Calculated properties

[PBE] HfMoO5 in No. 31, +2.4% uniaxial strain parallel to [010]: volume = 15 Å³ per atom
[PBE0] Sn9Pb3O16 in No. 21: computed band gap = 1.7 eV
[PBE+D3(BJ)] GeSi2N4 in Pm, -0.8% biaxial strain in the (100) plane: hole mass (harmonic mean over directions) = 1.237 m_e
[PET-OMat-S (machine-learned potential)] AlCl3, sheet, +3% biaxial strain in its plane: energy relative to the unstrained cell = 11.07 meV/atom, mean in-plane stress, positive in tension = 1.428 N/m
[PBEsol] CoNiPAs in Pmm2, at 16 GPa: density of states within about 0.2 eV of the Fermi level = 0.535 states/eV per atom
[PBEsol] Al2PAs in Cm, -0.5% uniaxial strain along [100]: volume = 22 Å³ per atom
[rev-vdW-DF2] Sc2O3 (scandium oxide) in No. 167, -3% uniaxial strain parallel to [1-100]: volume = 12 Å³ per atom; vs measured: unstrained Sc2O3 (Ia-3): volume = 11.80 Å³/atom (diffraction)
[Stillinger-Weber (force field)] HgZnS2 in P3m1: lowest optical phonon at the zone centre (negative if imaginary) = 18.83 cm⁻¹
[PBE0] cubic strontium titanate: computed smallest direct gap = 4.410 eV; vs measured: smallest direct gap = 3.75 eV (cubic perovskite, Γ-Γ)
[MEAM (force field)] CoFe in No. 166: volume = 12 Å³ per atom; vs measured: CoFe (Pm-3m): volume = 11.66 Å³/atom (diffraction)
[PET-MAD-S 1.6+D3(BJ) (machine-learned potential)] pseudobrookite magnesium dititanate, under biaxial strain of +0.5% in the (001) plane: volume = 11 Å³ per atom; vs measured: unstrained MgTi2O5 (Cmcm): volume = 11.37 Å³/atom (diffraction)
[MACE-MPA-0 (machine-learned potential)] ordered NbAs0.5P0.5 in No. 44: shear modulus (Hill average) = 99.84 GPa, Young's modulus (Hill average) = 256.2 GPa
[PBEsol] AgCuO in No. 63, under biaxial strain of +1.5% in the (100) plane: longest distance from O to its first shell of neighbours = 1.826 Å, strain normal to the (100) plane = -1.291 %
[PBEsol] Ga2Al2GeO8 in C2/m, +1% uniaxial strain along [001]: longest distance from Ga to its first shell of neighbours = 1.880 Å, mean transverse strain = -0.361 %
[rev-vdW-DF2] AlB5As6 in No. 6, under biaxial strain of +1% in the (100) plane: energy relative to the unstrained cell = 2.569 meV/atom, mean in-plane stress, positive in tension = 2.666 GPa
[PBE] TaSbO5 in No. 63: volume = 14 Å³ per atom
[MACE-MPA-0 (machine-learned potential)] CsCl-type ruthenium aluminide, under biaxial strain of -2% in the (001) plane: lowest optical phonon at the zone centre (negative if imaginary) = 302.5 cm⁻¹
[PBE] ordered Cd0.2Zn0.8Se in No. 119, under biaxial strain of +1.2% in the (001) plane: volume = 25 Å³ per atom
[PBEsol] GaVS4 in Cmmm, at 3 GPa: longest distance from Ga to its first shell of neighbours = 2.497 Å, change in volume = -3.374 %
[PBE+D3(BJ)] CdInAlO4, sheet (remark: doubtful): electron affinity = 4.6 eV
[GW (G0W0@PBE)] B20 iron monosilicide (remark: doubtful: the step to a band edge, which was taken from another method's bands, may not hold here): computed band gap = 0.2 eV; vs measured: band gap = 0.06 eV (B20, approximate value)
[SCAN] SrNi2As2 in No. 139: density of states within about 0.2 eV of the Fermi level = 0.579 states/eV per atom
[PBEsol] Si8GeCSn6 in No. 8, +2.4% uniaxial strain parallel to [001]: density of states within about 0.4 eV of the Fermi level = 0.219 states/eV per atom
[GFN1-xTB (tight binding)] AgCuHgI4 in No. 16, under biaxial strain of +0.8% in the (100) plane (remark: without LO-TO splitting): highest zone-center phonon = 177 cm⁻¹
[PBE] Heusler TbAu2In: magnetic moment = 1.5 μB per atom
[GW (G0W0@PBE)] ZB gallium arsenide: computed band gap = 0.6 eV; vs measured: band gap = 1.4 eV (zincblende)
[PBE] YPd2Sb2 in P4/nmm: computed band gap = 0.0 eV
[PBE] Zr2GeSiO8 in No. 82, -1.2% uniaxial strain parallel to [110]: volume = 10 Å³ per atom
[HSE06@PBE] MoS2 (molybdenum disulfide), two-dimensional (2D) nanosheet: computed band gap = 2.4 eV
[HSE06@PBE] BSb (boron antimonide), two-dimensional (2D) nanosheet: computed band gap = 0.6 eV
[rSCAN] MoFePt2 in No. 47: computed band gap = 0.0 eV
[PBEsol] Ta (tantalum) in No. 229: elastic constant C44 = 77.14 GPa, melting point = 3007 K, Poisson's ratio (Hill average) = 0.349, longitudinal speed of sound in a polycrystal = 4.225 km/s, transverse speed of sound in a polycrystal = 2.036 km/s, elastic Debye temperature = 261.4 K; vs measured: C44 = 82.5 GPa (at 25 °C, by ultrasonic pulse superposition, on a single crystal), melting point = 3303 K, Poisson's ratio = 0.35 (body-centered cubic), longitudinal speed of sound = 4.16 km/s (polycrystal), transverse speed of sound = 2.09 km/s (polycrystal), Debye temperature = 240 K (calorimetric, limit at 0 K)